First-principles data

NaH (space group R3m) by DFT-r2SCAN -> density 1.430 g/cm³, mean distance to the nearest neighbour 2.390 Å, lattice constant a 3.327 Å, lattice constant c 17.45 Å, mean distance from the Na site to its 6 nearest neighbours 2.409 Å; vs experimental value: NaH (rock-salt, Fm-3m): density = 1.396 g/cm³
CuAl2-type Ta2Ni by DFT-r2SCAN -> density 15.03 g/cm³, mean distance to the nearest neighbour 2.558 Å, lattice constant a 6.195 Å, lattice constant c 4.843 Å, mean distance from the Ni site to its 10 nearest neighbours 2.586 Å; vs experimental value: a = 6.197, c = 4.86 Å (diffraction)
cubic CaNbO3 by DFT-PBEsol -> density 4.760 g/cm³, mean distance to the nearest neighbour 2.156 Å, lattice constant a 3.982 Å, mean distance from the Ca site to its 12 nearest neighbours 2.816 Å
rhombohedral Hf3S (space group R-3c, rhombohedral) by DFT-r2SCAN -> density 11.40 g/cm³, mean distance to the nearest neighbour 2.444 Å, lattice constant a 5.840 Å, lattice constant c 16.79 Å, mean distance from the Hf site to its 2 nearest neighbours 2.444 Å
monoclinic CdPbSe2 (space group C2/m, monoclinic) by DFT-PBEsol -> density 7.845 g/cm³, mean distance to the nearest neighbour 2.816 Å, lattice constant a 7.167 Å, lattice constant b 12.49 Å, lattice constant c 7.136 Å, β of the conventional cell 108.3 °
tetragonal Ag4CuAu3As4 (space group I-42m, tetragonal) by DFT-PBEsol -> density 10.69 g/cm³, mean distance to the nearest neighbour 2.630 Å, lattice constant a 5.846 Å, lattice constant c 12.59 Å, mean distance from the As site to its 9 nearest neighbours 2.794 Å
tetragonal RuPt3 (space group I4/mmm, tetragonal) by DFT-r2SCAN -> density 19.24 g/cm³, mean distance to the nearest neighbour 2.753 Å, lattice constant a 3.893 Å, lattice constant c 7.814 Å, mean distance from the Pt site to its 12 nearest neighbours 2.756 Å
MgTaN2 (space group I41/amd) by DFT-r2SCAN -> density 9.530 g/cm³, mean distance to the nearest neighbour 2.144 Å, lattice constant a 4.288 Å, lattice constant c 8.843 Å, mean distance from the Ta site to its 6 nearest neighbours 2.170 Å
cubic Rh2CuGe (space group Fm-3m, cubic) by DFT-r2SCAN -> density 10.88 g/cm³, mean distance to the nearest neighbour 2.569 Å, lattice constant a 5.932 Å, mean distance from the Ge site to its 8 nearest neighbours 2.569 Å
monoclinic SrPbZnO2ICl (space group Cm, monoclinic) by DFT-HSE06 -> density 5.477 g/cm³, mean distance to the nearest neighbour 2.351 Å, lattice constant a 11.46 Å, lattice constant b 4.043 Å, lattice constant c 8.329 Å, β of the conventional cell 119.4 °
trigonal CsRbZn2Sb2 (space group P-3m1, trigonal) by DFT-r2SCAN -> density 4.673 g/cm³, mean distance to the nearest neighbour 3.065 Å, lattice constant a 4.559 Å, lattice constant c 11.70 Å, mean distance from the Sb site to its 3 nearest neighbours 2.632 Å
Y3GaAlN5 (space group R3m) by DFT-r2SCAN -> density 4.731 g/cm³, mean distance to the nearest neighbour 2.074 Å, lattice constant a 3.481 Å, lattice constant c 43.51 Å, mean distance from the Y site to its 4 nearest neighbours 2.223 Å
Rb2PbBrI3 (space group Immm) by DFT-r2SCAN -> density 4.037 g/cm³, mean distance to the nearest neighbour 3.238 Å, lattice constant a 5.892 Å, lattice constant b 6.242 Å, lattice constant c 18.76 Å, mean distance from Rb to its 9 nearest neighbours 4.095 Å
orthorhombic La2RhNi2 (space group Immm, orthorhombic) by DFT-r2SCAN -> density 8.465 g/cm³, mean distance to the nearest neighbour 2.640 Å, lattice constant a 4.659 Å, lattice constant b 4.922 Å, lattice constant c 8.523 Å, mean distance from the Rh site to its 4 nearest neighbours 2.624 Å
Sc2B2O4SeS (space group Cm) by DFT-r2SCAN -> density 2.900 g/cm³, mean distance to the nearest neighbour 1.748 Å, lattice constant a 15.73 Å, lattice constant b 5.165 Å, lattice constant c 4.039 Å, β of the conventional cell 90.42 °
trigonal Na2La2SSe3 (space group P3m1, trigonal) by DFT-r2SCAN -> density 4.312 g/cm³, mean distance to the nearest neighbour 3.012 Å, lattice constant a 4.308 Å, lattice constant c 14.20 Å, mean distance from the Na site to its 6 nearest neighbours 3.132 Å
tetragonal Fe8Co2SnSi (space group I4/mmm, tetragonal) by DFT-r2SCAN -> density 8.050 g/cm³, mean distance to the nearest neighbour 2.498 Å, lattice constant a 4.223 Å, lattice constant c 16.46 Å, mean distance from the Si site to its 14 nearest neighbours 2.698 Å
monoclinic NaN3 by DFT-r2SCAN -> density 1.957 g/cm³, mean distance to the nearest neighbour 1.493 Å, lattice constant a 6.085 Å, lattice constant b 3.628 Å, lattice constant c 5.177 Å, β of the conventional cell 105.1 °; vs experimental value: a = 6.211, b = 3.658, c = 5.323 Å (on the paper's own axes); NaN3 (hexagonal, R-3m): density = 1.846 g/cm³ (293 K)
monoclinic Pd10CdIn (space group C2/m, monoclinic) by DFT-r2SCAN -> density 11.49 g/cm³, mean distance to the nearest neighbour 2.774 Å, lattice constant a 7.813 Å, lattice constant b 7.977 Å, lattice constant c 6.297 Å, β of the conventional cell 108.0 °
tetragonal Ti3Si2 (space group P4/mbm, tetragonal) by DFT-r2SCAN -> density 4.384 g/cm³, mean distance to the nearest neighbour 2.501 Å, lattice constant a 6.669 Å, lattice constant c 3.403 Å, mean distance from the Ti site to its first shell of neighbours 2.614 Å
orthorhombic AgCuZn2 (space group Pmmn, orthorhombic) by DFT-r2SCAN -> density 8.924 g/cm³, mean distance to the nearest neighbour 2.625 Å, lattice constant a 4.346 Å, lattice constant b 5.462 Å, lattice constant c 4.738 Å, mean distance from the Ag site to its 12 nearest neighbours 2.726 Å
trigonal Ga3Al3N2Sb4 (space group P3m1, trigonal) by DFT-r2SCAN -> density 4.859 g/cm³, mean distance to the nearest neighbour 2.308 Å, lattice constant a 3.989 Å, lattice constant c 19.96 Å, mean distance from the N site to its 4 nearest neighbours 2.230 Å
RbScCdF6 (space group P312) by DFT-HSE06 -> density 3.428 g/cm³, mean distance to the nearest neighbour 2.145 Å, lattice constant a 5.819 Å, mean distance from the Rb site to its 6 nearest neighbours 2.880 Å
L12 TaRh3 by DFT-r2SCAN -> density 14.10 g/cm³, mean distance to the nearest neighbour 2.732 Å, lattice constant a 3.864 Å, mean distance from the Rh site to its 12 nearest neighbours 2.732 Å; vs experimental value: a = 3.86 Å